First-principles data

Task: estimate the PBE result for lonsdaleite-type Sn (remark: without LO-TO splitting).
Answer: highest zone-center phonon frequency 182 cm⁻¹
In the lab, Sn (β-Sn, I41/amd) shows a highest zone-centre phonon of 132.5 cm⁻¹ (Γ5 mode, neutron scattering).

Task: estimate the PBE result for tetragonal perovskite TiPbO₃ (+3% [100] uniaxial strain, lateral dimensions fixed) (remark: without LO-TO splitting).
Answer: highest zone-center phonon frequency 768 cm⁻¹
Measurements on unstrained TiPbO3 (tetragonal, P4mm) find a highest zone-centre phonon of 794 cm⁻¹ (single crystal, A1(LO3) mode, Raman).

Q: What does PBEsol give for SnSi3C4 (space group Amm2) (+0.8% uniaxial strain along [100]) (remark: without LO-TO splitting)?
A: The highest zone-center phonon frequency is 832 cm⁻¹.

Q: What does MACE-MPA-0 (machine-learned potential) give for NiPdCo₅ (space group Cm) (remark: without LO-TO splitting)?
A: The highest zone-center phonon frequency is 238 cm⁻¹.

Task: estimate the MACE-MPA-0 (machine-learned potential) result for AuAg3In2 (space group P-6m2) (remark: without LO-TO splitting).
Answer: highest zone-center phonon frequency 144 cm⁻¹

Q: What does r2SCAN give for a sheet of MnBi2Te4 (remark: without LO-TO splitting)?
A: The highest zone-center phonon frequency is 159 cm⁻¹.

Task: estimate the PET-OMAD-S (machine-learned potential) result for SnAgCa₂ (space group Amm2) (remark: without LO-TO splitting).
Answer: highest zone-center phonon frequency 197 cm⁻¹

Task: estimate the SevenNet-0+D3(BJ) (machine-learned potential) result for W2S3Se (space group P-3m1) (+2.4% biaxial strain in the (0001) plane, other dimensions held) (remark: without LO-TO splitting).
Answer: highest zone-center phonon frequency 391 cm⁻¹

Q: What does PBE give for CsCl-type ZnAu (external pressure of 12 GPa) (remark: without LO-TO splitting)?
A: The highest zone-center phonon frequency is 166 cm⁻¹.

Task: estimate the rigid-ion Morse (force field) result for BaCaO2 (space group P4/mmm) (remark: without LO-TO splitting).
Answer: highest zone-center phonon frequency 489 cm⁻¹

Task: estimate the PBEsol+D3(BJ) result for Ga2SeS (space group R3m) (remark: without LO-TO splitting).
Answer: highest zone-center phonon frequency 340 cm⁻¹
Measurements on GaSe0.5S0.5 (alloy, layered hexagonal, P63/mmc) find a highest zone-centre phonon of 340 cm⁻¹ (Raman spectroscopy).

Q: What does SevenNet-l3i5 (machine-learned potential) give for Ge₂SSe (space group R3̄m) (remark: without LO-TO splitting)?
A: The highest zone-center phonon frequency is 213 cm⁻¹.

Q: What does GFN1-xTB (tight binding) give for hcp Ru (space group P6₃/mmc) (under biaxial strain of +1.5% in the (101̄0) plane) (remark: without LO-TO splitting)?
A: The highest zone-center phonon frequency is 159 cm⁻¹.

Task: estimate the PET-OMat-S (machine-learned potential) result for VIn3O6 (space group R3) (remark: without LO-TO splitting).
Answer: highest zone-center phonon frequency 596 cm⁻¹

Task: estimate the PET-OMAD-S+D3(BJ) (machine-learned potential) result for sinoite (Si₂N₂O) (-3.6% (010) biaxial strain, out-of-plane dimension fixed) (remark: without LO-TO splitting).
Answer: highest zone-center phonon frequency 1078 cm⁻¹

Q: What does PBE give for a sheet of TaPtS4 (remark: without LO-TO splitting)?
A: The highest zone-center phonon frequency is 327 cm⁻¹.

Task: estimate the SevenNet-l3i5 (machine-learned potential) result for antiperovskite InSc₃N (space group Pm3̄m) (remark: without LO-TO splitting).
Answer: highest zone-center phonon frequency 341 cm⁻¹

Q: What does optB88-vdW give for RuSrN₂ (space group P4/nmm) (remark: without LO-TO splitting)?
A: The highest zone-center phonon frequency is 694 cm⁻¹.

Task: estimate the MACE-MPA-0 (machine-learned potential) result for a sheet of InGaS2 (+1% biaxial strain in its plane) (remark: without LO-TO splitting).
Answer: highest zone-center phonon frequency 293 cm⁻¹

Q: What does LDA give for NiPtSi (space group F4̄3m) (remark: without LO-TO splitting)?
A: The highest zone-center phonon frequency is 382 cm⁻¹.

Q: What does PBEsol give for fluorite-type PtAl2 (space group Fm-3m) (+1% biaxial strain in the (001) plane) (remark: without LO-TO splitting)?
A: The highest zone-center phonon frequency is 312 cm⁻¹.

Task: estimate the LDA result for WS₂ (space group P6₃/mmc) (uniaxial strain ε = +3% along [11̄00]) (remark: without LO-TO splitting).
Answer: highest zone-center phonon frequency 437 cm⁻¹
In the lab, unstrained WS2 (P63/mmc) shows a highest zone-centre phonon of 438.3 cm⁻¹ (powder, 300 K, infrared reflectance).

Q: What does rigid-ion Morse (force field) give for MgGeO₃ ilmenite (remark: without LO-TO splitting)?
A: The highest zone-center phonon frequency is 864 cm⁻¹.
Experiment gives MgGeO3 (R-3) a highest zone-centre phonon of 719 cm⁻¹ (powder, 293 K, Raman spectroscopy).

Task: estimate the MACE-MPA-0 (machine-learned potential) result for rock-salt HfN (space group Fm-3m) (at 6 GPa) (remark: without LO-TO splitting).
Answer: highest zone-center phonon frequency 415 cm⁻¹

Task: estimate the CHGNet 0.3.0 (machine-learned potential) result for ferroelectric NaNO₂ (+1.6% [010] uniaxial strain, lateral dimensions fixed) (remark: doubtful: it relaxed to a cell whose proportions differ from the given one's by over 8%; without LO-TO splitting).
Answer: highest zone-center phonon frequency 1272 cm⁻¹
In the lab, unstrained NaNO2 (Imm2) shows a highest zone-centre phonon of 1327 cm⁻¹ (powder, Raman).

Task: estimate the PBEsol result for KLaNBr (space group R3m) (remark: without LO-TO splitting).
Answer: highest zone-center phonon frequency 370 cm⁻¹

Task: estimate the PBE+D3(BJ) result for MoSSe (space group P63mc) (+1.6% biaxial strain in the (0001) plane) (remark: without LO-TO splitting).
Answer: highest zone-center phonon frequency 431 cm⁻¹
In the lab, MoSSe (P3m1) shows a highest zone-centre phonon of 442 cm⁻¹ (film, 1 layer, 10 K, Raman).

Q: What does PBEsol give for HfSe (space group P6̄m2) (remark: without LO-TO splitting)?
A: The highest zone-center phonon frequency is 220 cm⁻¹.

Task: estimate the GFN1-xTB (tight binding) result for GeSi3 (space group Pmn21) (-0.75% biaxial strain in the (001) plane) (remark: without LO-TO splitting).
Answer: highest zone-center phonon frequency 446 cm⁻¹
Measurements on Si0.75Ge0.25 (diamond-type random alloy, Fd-3m) find a highest zone-centre phonon of 502 cm⁻¹ (film, 300 K, Raman scattering).

Task: estimate the PET-MAD-S 1.6 (machine-learned potential) result for Au₂LiRb (space group P4/mmm) (remark: without LO-TO splitting).
Answer: highest zone-center phonon frequency 301 cm⁻¹

Q: What does PBE+D3 give for InBNP (space group P3m1) (remark: without LO-TO splitting)?
A: The highest zone-center phonon frequency is 918 cm⁻¹.

Q: What does PBE give for MgO (space group Pm-3n) (remark: without LO-TO splitting)?
A: The highest zone-center phonon frequency is 671 cm⁻¹.
In the lab, MgO (rocksalt, Fm-3m) shows a highest zone-centre phonon of 396 cm⁻¹ (single crystal, 300 K, infrared spectroscopic ellipsometry).